- fcc thulium: r²SCAN intensity reflection coefficient at 450 nm 53 %, intensity reflection coefficient at 550 nm 51 %, intensity reflection coefficient at 633 nm 51 %, intensity reflection coefficient at 650 nm 51 %
- SnAlZn$_2$Sr [I4mm, #107], Sn-119 Mossbauer data: r²SCAN Sn isomer shift δ (vs. CaSnO$_3$ or SnO$_2$) 1.84 mm/s, quadrupole splitting (QS) at the Sn site 0.05 mm/s, Sn-site V$_{zz}$ -0.54 ×10²¹ V/m², quadrupole asymmetry parameter for tin 0.00
- Ga$_2$ZnAg$_6$ [C2/m, #12]: r²SCAN ⟨V$_{Bader}$⟩(Ag) 17.6 Å³, ⟨V$_{Bader}$⟩(Zn) 13.5 Å³, ⟨V$_{Bader}$⟩(Ga) 15.3 Å³
- Al$_5$IrSr [P4/mmm, #123]: r²SCAN Sr 4d projected DOS at the Fermi level (states/eV per Sr atom) 0.37, Ir 5d projected DOS at the Fermi level (states/eV per Ir atom) 0.24, Al 3p projected DOS at the Fermi level (states/eV per Al atom) 0.22
- YbH2 [Fm-3m]: r²SCAN average net Bader charge per Yb atom 1.54 e, average net Bader charge per H atom -0.77 e
- TiScN [Pnma, #62]: r²SCAN (remark: metallic, and in good metals electrons carry most of the heat) Pugh's ductility index (B/G) 2.72, compressional wave velocity 6.82 km/s, v$_t$ 3.38 km/s, Debye-averaged speed of sound 3.80 km/s, T$_D$ 466 K, glass limit of κ$_{lat}$ 1.3 W/(m·K)
- InAuZrHf [P4mm, #99]: r²SCAN DOS(E$_F$) (with SOC) 0.71 per eV per atom
- In$_3$Y$_2$Sr [P4/mmm, #123]: r²SCAN intensity reflection coefficient at 450 nm 60 %, intensity reflection coefficient at 550 nm 58 %, intensity reflection coefficient at 633 nm 59 %, intensity reflection coefficient at 650 nm 59 %
- C$_{13}$H$_{10}$ClI$_2$N [C2/c, #15]: r²SCAN+rVV10 shifted to the HSE06 gap calculated absorption onset energy minus bandgap 0.33 eV, threshold energy for direct absorption of 10 per micrometer 2.75 eV, direct optical absorption coefficient α at λ = 589 nm 0.00 per μm, ideal solar cell efficiency for a 0.5 μm thick absorber with direct absorption only 10.8 %
- Ca2ScZn3 [Cmmm]: r²SCAN Ca 3d projected DOS at the Fermi level (states/eV per Ca atom) 0.53, Sc 3d projected DOS at the Fermi level (states/eV per Sc atom) 0.99, Zn 3d projected DOS at the Fermi level (states/eV per Zn atom) 0.008
- Rb$_3$CrO$_8$ [I$\bar{4}$2m, #121]: r²SCAN E above hull 231 meV/atom, cohesion energy 3.63 eV atom⁻¹, ρ 3.82 g/cm3
- SnLa$_4$GeO [Cmcm, #63]: r²SCAN O-site V$_{zz}$ 1.05 ×10²¹ V/m², quadrupole asymmetry parameter for oxygen 0.23, magnitude of the O quadrupole coupling constant 0.649 MHz, highest NQR transition frequency for O 0.193 MHz
- AgRb$_6$Cl$_5$ [C2/m, #12]: r²SCAN+rVV10 cell volume per atom 37 Å³/atom
- Na2AgAsSe4 [I-4]: r²SCAN+rVV10 m$_h$* (ab plane) 1.3 m₀, hole mass parallel to the c-axis 3.7 m₀
- SnMgSr [P$\bar{6}$2m, #189]: r²SCAN intensity reflection coefficient at 450 nm 56 %, intensity reflection coefficient at 550 nm 58 %, intensity reflection coefficient at 633 nm 61 %, intensity reflection coefficient at 650 nm 61 %
- Ca$_2$SrN$_2$ [P$\bar{3}$m1, #164]: r²SCAN r²SCAN energy gap without spin-orbit interaction 2.12 eV
- Al2PtIrFe2Ti2 [P-4m2]: r²SCAN (remark: metallic, and in good metals electrons carry most of the heat) Pugh's ductility index (B/G) 1.83, compressional wave velocity 5.68 km/s, v$_t$ 3.19 km/s, Debye-averaged speed of sound 3.55 km/s, T$_D$ 444 K, glass limit of κ$_{lat}$ 1.2 W/(m·K)
- alpha-salt of tartar: HSE calculated lowest direct bandgap 5.23 eV, calculated fundamental gap including spin–orbit effects 5.23 eV
- copper manganese arsenide [Pnma, #62]: r²SCAN E above hull 49 meV/atom, cohesion energy 3.58 eV atom⁻¹, ρ 7.06 g/cm3
- CdTl$_6$I$_2$Br$_6$ [Fm$\bar{3}$m, #225]: r²SCAN+rVV10 E above hull 73 meV/atom, cohesion energy 2.66 eV atom⁻¹, ρ 5.78 g/cm3, formation energy with SOC -0.780 eV atom⁻¹
- Hf4Co5Zn [P4/mmm]: r²SCAN electronic DOS at the Fermi energy 0.48 per eV per atom
- AlZnHf$_6$ [P4/mmm, #123]: r²SCAN optical dielectric constant (real part, 633 nm) -2.8, ε$_2$ at 633 nm 25
- In2GaPuI6 [R3]: r²SCAN+rVV10 electron eff. mass (ab plane) 10 m₀, electron m* (∥ c) 9.2 m₀
- AmAgFr$_2$Br$_6$ [Fm$\bar{3}$m, #225]: r²SCAN+rVV10 normalized first moment of the occupied Br 4p projected density of states about the VBM -2.35 eV
- Ga$_2$Pt$_2$Sr [I4/mmm, #139]: r²SCAN Sr 4d projected DOS at the Fermi level (states/eV per Sr atom) 0.32, Pt 5d projected DOS at the Fermi level (states/eV per Pt atom) 0.30, Ga 4s projected DOS at the Fermi level (states/eV per Ga atom) 0.037, Ga 4p projected DOS at the Fermi level (states/eV per Ga atom) 0.35
- Nb$_2$TiSi$_6$ [C222, #21]: r²SCAN Ti 3d projected DOS at the Fermi level (states/eV per Ti atom) 0.51, Nb 4d projected DOS at the Fermi level (states/eV per Nb atom) 0.49, Si 3p projected DOS at the Fermi level (states/eV per Si atom) 0.077
- MgPTe3 [R-3]: r²SCAN+rVV10 Te-site V$_{zz}$ 78.7 ×10²¹ V/m², quadrupole asymmetry parameter for tellurium 0.04
- chromium gallium carbide [P6$_3$/mmc, #194]: r²SCAN average chromium spin moment with its induced spin polarisation included 1.96 Bohr magnetons
- indium manganite [P6$_3$/mmc, #194]: r²SCAN+U shifted to the HSE06 gap real part of the refractive index at 589 nm with the electric field perpendicular to c 2.48, c-axis refractive index at 589 nm 2.29
- ZrBrCl$_2$ [Amm2, #38]: r²SCAN+rVV10 shifted to the HSE06 gap long-wavelength refractive index 2.96, clamped-ion dielectric permittivity ε(∞) 8.76, long-wavelength refractive-index anisotropy 2.395, birefringence (λ = 589 nm) 1.357, threshold energy for direct absorption of 1 per micrometer 1.15 eV, calculated absorption onset energy minus bandgap 0.18 eV
- In$_4$ScSrO$_8$ [R3m, #160]: r²SCAN electronic DOS at the Fermi energy 0.13 per eV per atom
- magnesium metaniobate [C2/m, #12]: HSE calculated lowest direct bandgap 5.51 eV, calculated fundamental gap including spin–orbit effects 5.50 eV; vs experiment: MgNb2O6 (Pbcn): optical gap = 4.2 eV (single crystal, 15 K, optical absorption edge)